Calculated properties

Y-Zn-Al compound Y2ZnAl [Fm-3m], (110)-oriented surface, 10.0 Å thin film
functional: HSE06 hybrid DFT
work function Φ: 3.6 eV

Nb-Ni compound NbNi3, film with its surfaces parallel to the (0001) planes, roughly 13 Å in thickness, outermost Nb sites occupied by Ta
functional: GGA-PBEsol
work function Φ: 5.1 eV

hafnium niobium germanide HfNb2Ge [Cmcm], (001)-oriented surface, 4.1 Å thin film
functional: r2SCAN meta-GGA
work function Φ: 4.1 eV

scandium molybdenum oxide ScMoO2 [R-3m], (10-10)-oriented surface, 3.5 Å thin film
functional: HISS
work function Φ: 4.0 eV

lanthanum nickel ruthenium germanide LaNiRuGe2 [I-4m2], (100)-oriented surface, 12.2 Å thin film
functional: SOGGA
work function Φ: 3.7 eV

RuPd5GeSi2 [Amm2], (110)-oriented surface, 3.5 Å thin film
functional: HSE06 hybrid DFT
work function Φ: 4.5 eV

Mn-Ni compound MnNi3 [P63/mmc], (0001)-oriented surface, 8.1 Å thin film
functional: r2SCAN meta-GGA
work function Φ: 4.5 eV

RuCo6 [R-3], (10-11) surface, 12.4 Å film
functional: r²SCAN+rVV10
work function Φ: 4.5 eV

Mg3RhCu2 [P4/mmm], (110) surface, 11.1 Å film
functional: v2-sregTM
work function Φ: 4.2 eV

Ru2GeSi [Fm-3m], (110) surface, 4.2 Å film
functional: HSE06 hybrid DFT
work function Φ: 4.7 eV

La3Te2S [P-3m1], (10-10)-oriented surface, 11.2 Å thin film
functional: GGA-PBEsol
work function Φ: 3.2 eV

MnP-type IrSi, (010)-oriented surface, 6.5 Å thin film
functional: GGA-PBEsol
work function Φ: 4.9 eV
experimental value: IrSi (Pnma): work function 5.08 eV (photoemission in UHV)

niobium germanide NbGe2 [P6422], (0001)-oriented surface, 13.5 Å thin film
functional: HSE06 hybrid DFT
work function Φ: 4.3 eV

cobalt silicide Co2Si3, film with its surfaces parallel to the (0001) planes, roughly 9 Å in thickness, outermost Si sites occupied by Al
functional: r2SCAN meta-GGA
work function Φ: 3.9 eV

Rh-Pd compound RhPd4 [R-3m], (10-11)-oriented surface, 9.4 Å thin film
functional: HSE06 hybrid DFT
work function Φ: 5.0 eV

vanadium tin selenide VSn2Se6 [R-3], 2D form, 2 layers thick
functional: rev-vdW-DF2
work function Φ: 5.9 eV